Computed values

Calculations on gadolinium gallium garnet in Ia-3d with DFT (LDA) yield a volume of 11.4 A^3/atom. In experiments on it, the volume is 11.87 Å³/atom (diffraction).
With r²SCAN0, we obtain for K2WO4 in C2/m an a-axis lattice constant of 12.343 angstrom, a unit-cell parameter b of 6.082 angstrom, a cell parameter along the c axis of 7.511 angstrom and a unit cell parameter beta of 115.90 °. In the lab, it shows a = 12.39, b = 6.105, c = 7.56 Å (crystal structure determination, on the paper's own axes).